According to PBEsol, Ge2Ru in C2/m, monoclinic (-1% uniaxial strain along [100]) has a mean atomic volume of 15.2 Å3/atom.
As measured, unstrained AuMg (Pm-3m) has a volume of 17.48 Å³/atom (diffraction). At the r2SCAN level, B2 AuMg in Pm-3m (+1.5% biaxial strain in the (001) plane) shows a mean atomic volume of 17.6 Å3/atom.
According to optPBE-vdW, HgSSeZn in P3m1, trigonal (+3% biaxial strain in the (0001) plane) has a mean atomic volume of 26.5 Å3/atom.
As measured, MoNi3 (Pmmn) has a volume of 11.90 Å³/atom (diffraction). According to PBEsol, MoNi3 in Pm-3n has a mean atomic volume of 11.6 Å3/atom.
At the HSE06 level, B5N2As3 in Imm2 shows a mean atomic volume of 10.1 Å3/atom.
According to r2SCAN, N5RuTa2V2 in P3m1, trigonal has a mean atomic volume of 9.8 Å3/atom.
At the r2SCAN+D4 level, LiNaO4SiSr in I-4, tetragonal (-2% biaxial strain in the (001) plane) shows a mean atomic volume of 11.7 Å3/atom.
According to r2SCAN, Ag2MgPd3 in P-3m1, trigonal has a mean atomic volume of 15.9 Å3/atom.
At the LAK level, AlMoNbTa in P4mm, tetragonal shows a mean atomic volume of 17.4 Å3/atom.
According to WC, RhAu in Fddd has a mean atomic volume of 15.5 Å3/atom.
At the B3LYP+SOC level, Ag8F6S in R-3, rhombohedral shows a mean atomic volume of 17.5 Å3/atom.
According to HSE06, Al2B2N5Sc in Imm2, orthorhombic has a mean atomic volume of 9.0 Å3/atom.
At the optB86b-vdW level, BaCdGaPd in R3m, rhombohedral (-1% uniaxial strain along [0001]) shows a mean atomic volume of 25.9 Å3/atom.
At the r2SCAN level, As3Cd4Cs2K2P in Cm, monoclinic shows a mean atomic volume of 31.9 Å3/atom.
According to r2SCAN, GaO3Sc in R-3c, rhombohedral has a mean atomic volume of 10.3 Å3/atom.
According to MS0, CaO4Y2 in Fd-3m, cubic has a mean atomic volume of 15.9 Å3/atom.
At the r2SCAN level, NaTiFeBiO6 in R3 shows a mean atomic volume of 11.4 Å3/atom.
According to LDA, HKSn in Ama2, orthorhombic (-1% biaxial strain in the (001) plane) has a mean atomic volume of 24.7 Å3/atom.
According to MACE-MPA-0 (machine-learned potential), BaMgTe2 in R3m has a mean atomic volume of 34.7 Å3/atom.
At the PBEsol level, NiSrZn2 in R3m, rhombohedral shows a mean atomic volume of 20.3 Å3/atom.
According to HSE06, Ba2O6TaZr in Fm-3m, cubic has a mean atomic volume of 14.2 Å3/atom.
At the MS1 level, LuCuSSe in P3m1 shows a mean atomic volume of 20.8 Å3/atom.
According to HSE06, AlCdIn3O8Zn in R3m, rhombohedral has a mean atomic volume of 12.4 Å3/atom.
According to r2SCAN, CdMg6Zn in I4/mmm, tetragonal has a mean atomic volume of 21.0 Å3/atom.